r²SCAN+U run on CuNiCoFeO₄ [P2₁/m] finished: ΔHf = -1.24 eV per atom
r²SCAN run on CaMg₃Nb₅ [P3m1] finished: ΔHf = 0.37 eV per atom
r²SCAN run on CoAlB₃O₇(OH) [P4̄3m] finished: volume = 7.1 Å³ per atom
r²SCAN run on zinc-blende MnTe finished: magnetic moment per atom = 0.00 μB per atom
r²SCAN run on Cu₂RuO₆ [P4₂/mnm] finished: calculated band-gap energy = 0.00 eV
r²SCAN+U run on Cu2NiTeO5 [C2/m] finished: volume = 12.8 Å³ per atom
r²SCAN run on Ag₂CrSi [P4mm] finished: ΔHf = -0.07 eV per atom
PBEsol+DMFT at 600 K with a fixed double counting run on LuScCr₄Si₄ [P2₁/m] finished: magnetic-ion contribution to the states at the poorer edge of the DMFT gap (0 if there is no gap or a wide band sets it) = 0.00 %
r²SCAN+rVV10 run on (201̄) BiRuO₄ surface [C2] (remark: perhaps lowered by a distortion) finished: surface energy per unit area = 0.89 J/m^2
the learned potential PET-MAD, at its own relaxed structure and not DFT's run on Sn₅W₈O₂₂ [P6₃/m] finished: volume after relaxation with a machine learning potential = 13.66 Å³ per atom, E_f (MLIP energies, MLIP-relaxed geometries) = -1.957 eV per atom, ML-potential decomposition energy (negative if stable, all structures relaxed with the same potential) = 27 meV per atom
r²SCAN+rVV10 run on Cu₂MnWTe₅ [P4̄2₁m] finished: volume = 28.0 Å³ per atom
r²SCAN+rVV10 run on Ge₃Se₄ [R3̄m] finished: magnetic moment per atom = 0.00 μB per atom
r²SCAN run on (0001) NaCuMnSe₂ surface [P3m1] (remark: may be polar) finished: surface energy per unit area = 0.51 J/m^2
r²SCAN+rVV10 run on RuPoBr₆ [P3̄1c] finished: volume = 30.4 Å³ per atom
r²SCAN run on Cu₂NbO₃ [P1] finished: magnetic moment per atom = 0.00 μB per atom
r²SCAN run on Nb6Si [C2/m] finished: volume = 17.5 Å³ per atom
r²SCAN run on MgPtMoO₆ [P2/c] finished: D_calc = 7.01 g/cm³, energy above the lowest-energy combination of other phases = 65 meV per atom, cohesive energy = 5.14 eV per atom
r²SCAN run on MgNi₁₀Fe₁₄O₃₂ [C2/m] finished: volume = 10.1 Å³ per atom
r²SCAN+rVV10 run on SnSb2O7 [Pnma] finished: calculated smallest direct band-gap energy Eg,dir = 1.49 eV
r²SCAN run on Ag₂Zn₃SiAs₄ [Pmma] finished: magnetic moment per atom = 0.00 μB per atom
r²SCAN+rVV10 run on LiYTeS [P3m1] finished: ΔHf = -1.80 eV per atom
r²SCAN run on Hf2Si [Pnma], (110) surface finished: work function Φ = 3.90 eV
r²SCAN run on ErFe₃B₂ [P6/mmm] finished: ΔHf = -0.27 eV per atom
r²SCAN+rVV10 run on SrAu4S3 [P21/m] finished: D_calc = 8.63 g/cm³, energy above the lowest-energy combination of other phases = 25 meV per atom, cohesive energy = 3.95 eV per atom
GGA-PBEsol run on CdPo [P6₃mc] finished: volume = 37.4 Å³ per atom; vs experiment: CdPo (F-43m): volume 37.01 Å³/atom (diffraction)
r²SCAN run on W₄Si₃ [I4/mmm] finished: magnetic moment per atom = 0.00 μB per atom
r²SCAN run on (101) K₂AgMg₄Ga₄NOF₂₄ surface [Pm] finished: surface energy per unit area = 0.46 J/m^2
r²SCAN run on Al₃B₂ [Pn3̄m] finished: maximum on-site magnetic moment = 0.05 μ_B, net magnetization = 0.03 T, magnitude of the spin polarization at the Fermi level = 10 %
r²SCAN run on Ti₅W₃In₂ [P4/mmm] finished: maximum on-site magnetic moment = 0.48 μ_B, net magnetization = 0.00 T, magnitude of the spin polarization at the Fermi level = 0.00 %, energy of the lowest non-ferromagnetic order relative to the ferromagnetic state = -4 meV per magnetic atom
r²SCAN+U run on CaYFeO₄ [P4/nmm] finished: volume = 12.3 Å³ per atom
r²SCAN run on CrGa₄Ge [C2/m] finished: volume = 18.6 Å³ per atom
r²SCAN run on ZnGa₂SiO₆ [Cmcm] finished: D_calc = 5.44 g/cm³, energy above the lowest-energy combination of other phases = 38 meV per atom, cohesive energy = 5.16 eV per atom